[BLYP] diopside (CaMgSi2O6) in C2/c (remark: of the electrons alone, at long wavelengths): refractive index (RI) = 1.71, optical birefringence = 0.0406; vs measured: refractive index = 1.695 (powder, white light), size of the birefringence = 0.03 (diopside, at 589 nm)
[PBE+D3] chalcopyrite CdGeP2 (remark: of the electrons alone, at long wavelengths): refractive index (RI) = 3.52, optical birefringence = 0.0404; vs measured: refractive index = 3.15 (chalcopyrite, at 10600 nm), size of the birefringence = 0.0551 (at 850 nm, optically positive, prism)
[PBEsol+U] barium erbium copper oxide (BaEr2CuO5) in Pnma, #62, geometry optimized with r2SCAN (remark: on the structure from r²SCAN, of the electrons alone, at long wavelengths): refractive index (RI) = 2.27, optical birefringence = 0.173
[r2SCAN0] rock-salt KBr in Fm-3m (remark: of the electrons alone, at long wavelengths): refractive index (RI) = 1.54, optical birefringence = 0.000; vs measured: refractive index = 1.559 (cubic, at 589 nm, 298 K)
[r²SCAN] langasite-type TaGa3Sr3Si2O14, r2SCAN+rVV10 optimized structure (remark: of the electrons alone, at long wavelengths): refractive index (RI) = 1.80, optical birefringence = 0.0603
[GGA-PBEsol] magnesium gallium sulfide (MgGa2S4) in C2/c, #15 (remark: of the electrons alone, at long wavelengths): refractive index (RI) = 2.42, optical birefringence = 0.0746
[PBEsol+U] perovskite CoRbF3, r2SCAN-D4 optimized structure (remark: on the structure from r²SCAN+D4, of the electrons alone, at long wavelengths): refractive index (RI) = 1.64, optical birefringence = 0.000; vs measured: refractive index = 1.511 (at 589 nm)
[RPBE] 2H-SnS2 in P-3m1 (remark: it relaxed far from the starting structure; of the electrons alone, at long wavelengths): refractive index (RI) = 2.26, optical birefringence = 0.927; vs measured: refractive index = 2.16 (at 589 nm, least principal value), size of the birefringence = 0.69 (CdI2 type, single crystal, at 690 nm)
[HSE] chalcopyrite GaCuSe2 in I-42d, #122 (remark: of the electrons alone, at long wavelengths): refractive index (RI) = 2.76, optical birefringence = 0.0105; vs measured: refractive index = 2.74 (single crystal, at 2480 nm), size of the birefringence = 0.007 (ne > no)
[r2SCAN+D3] rock-salt AgBr (remark: of the electrons alone, at long wavelengths): refractive index (RI) = 2.30, optical birefringence = 0.000; vs measured: refractive index = 2.253 (at 589.3 nm)
[GGA-PBEsol] scheelite-type MoPbO4 (remark: of the electrons alone, at long wavelengths): refractive index (RI) = 2.34, optical birefringence = 0.105; vs measured: refractive index = 2.4 (wulfenite, at 589 nm), size of the birefringence = 0.12 (wulfenite, single crystal, at 589 nm)
[PBE0] calciotantite (Ta4CaO11) (remark: of the electrons alone, at long wavelengths): refractive index (RI) = 2.08, optical birefringence = 0.0533